HfFe5 [#216] by OFR2 (remark: doubtful: it includes the strain energy of another functional's geometry) => enthalpy of formation -0.14 eV atom⁻¹
Nb4B2SnP [#187] by SevenNet-l3i5 (machine-learned potential) => enthalpy of formation -0.62 eV atom⁻¹
LaCu2InO4 [P-3m1] by r2SCAN => enthalpy of formation -1.81 eV atom⁻¹
CeScSi [#139] by MACE-MPA-0 (machine-learned potential) => enthalpy of formation -0.54 eV atom⁻¹
Al6P2As3Sb [P-4m2] by AK13 (remark: doubtful) => electron band mass 0.48 mₑ
Sr4Au4InAg3 [P1] by PET-OMAD-S (machine-learned potential) => bulk elastic modulus 54 GPa
Li2O [Pnma], +0.8% uniaxial strain along [100] by PBEsol => volume per atom 7.7 Å³/atom; vs measured: unstrained Li2O (Fm-3m): volume = 8.19 Å³/atom (diffraction)
Ga4BP5 [#119] by GFN1-xTB (tight binding) => volume per atom 20.3 Å³/atom
Mg3VO4 [#65] by PBEsol (remark: not the ground state) => enthalpy of formation -2.44 eV atom⁻¹
NbIn [#11] by PBEsol => near-Fermi-level density of states (DOS, window half-width ≈ 0.2 eV) 0.435 states/eV per atom, ⟨vF⟩ 3.842 10⁵ m/s, free-carrier plasma energy averaged over all directions 3.238 eV, product of resistivity and electron mean free path, averaged over directions 23.09 10⁻¹⁶ Ω m²
Cs2PbClI3Br2 [Fmm2] by LDA => theoretical bandgap 0.00 eV
SrCaAuZn [Amm2] by PBEsol => enthalpy of formation -0.48 eV atom⁻¹